TaMoNi₁₂Ga₂ (space group I4/mmm) / GGA-PBEsol / volume per atom 11.3 Å3/atom
Y3Mg4Al2 (space group C2/m) / DFT-LDA / min. optical phonon freq. at Γ (imag. as negative) 69.05 cm^-1
RbMg4P3 (space group R-3m) / GGA-PBEsol / hole conductivity effective mass (directional harmonic mean) 0.401 m0
Mg₂MnN₃ (space group P1̄), -2% uniaxial strain parallel to [001] / r²SCAN / magnetic moment 0.00 Bohr magnetons per atom
Mn₂CuNiSe₄ (space group P4̄2m) / MACE-MPA-0 (machine-learned potential) (remark: without LO-TO splitting) / top zone-centre optical mode 229 cm^-1
NbW₅Mo₆ (space group Immm) / r²SCAN / volume per atom 15.9 Å3/atom
GdOH (space group R3̄m) / GGA-PBEsol / volume per atom 13.0 Å3/atom
Hf₅Ti₃Cr₆ (space group Pm) / r²SCAN / ΔE_f 0.24 eV/atom
Pd₉NiSn₂ (space group P4/mmm) / GGA-PBEsol / density of states within about 0.4 eV of the Fermi energy 1.061 states/eV per atom
La₃Ru₂NiSn₃ (space group P6̄2m) / GGA-PBEsol / min. optical phonon freq. at Γ (imag. as negative) 65.84 cm^-1
proustite (Ag₃AsS₃) / rSCAN (remark: doubtful: it includes the strain energy of another functional's geometry) / ΔE_f -0.17 eV/atom [lab value: formation enthalpy = -121.4 kJ/mol (powder, 298 K, EMF with solid electrolyte)]
CeAuOS (space group Cmme) / SevenNet-0 (machine-learned potential) / volume per atom 18.3 Å3/atom
PbCrS₂ (space group P4/nmm) / mBEEF / magnetic moment 0.99 Bohr magnetons per atom
PtS2O6F2 (space group P-3) / DFT-LDA / calculated E_gap 0.00 eV
MnTi3O8 (space group R-3m) / rev-vdW-DF2 / volume per atom 11.3 Å3/atom
MnS6F2 (space group C2/m), spins alternating (110) planes / HSE / calculated E_gap 2.48 eV